DFT results

DFT (LDA) predicts that C2H6Zn in P21/c, No. 14 (under 1 GPa pressure) has a calculated direct gap E_g,dir of 4.355 eV. hybrid DFT (HSE06) gives TlYbSe2 in P63/mmc, No. 194 (remark: 4f levels left out) a calculated direct gap E_g,dir of 2.770 eV. evGW0@r²SCAN gives Sr4MgZnSb4 in Cm, No. 8 (ε_biax = +1.5% in the (001) plane, all other strains zero) a calculated direct gap E_g,dir of 1.437 eV. In the lab, SrCuSeF (P4/nmm) shows an optical gap of 2.8 eV (at an unstated temperature, by optical transmission, on a film). DFT (LDA) predicts that SrCuSeF in P4/nmm, No. 129 (biaxial ε_∥ = +0.75%, (001) plane) has a calculated direct gap E_g,dir of 1.034 eV. hybrid DFT (HSE06) predicts that Sn3Ge2SiN8 in R3m (-0.5% uniaxial strain along [1-100]) has a calculated direct gap E_g,dir of 2.099 eV, a directionally averaged hole effective mass (harmonic mean) of 0.643 m_0, an energy difference ΔE with respect to the unstrained lattice of 0.370 meV/atom and a uniaxial stress σ (positive in tension) of -1.969 GPa. DFT (PBEsol) predicts that PbMgSn3Se2Te3 in Amm2, No. 38 (biaxial ε_∥ = +0.5%, (001) plane) (remark: doubtful: the gap is so narrow that the bands may be crossed or inverted) has a calculated direct gap E_g,dir of 0.066 eV. TASK predicts that Al2SeSCl2 in Pm, No. 6 (+2.4% uniaxial deformation along [010], cell otherwise fixed) has a calculated direct gap E_g,dir of 5.144 eV. N12-SX predicts that MgBeZn2S4 in I-42m has a calculated direct gap E_g,dir of 4.390 eV.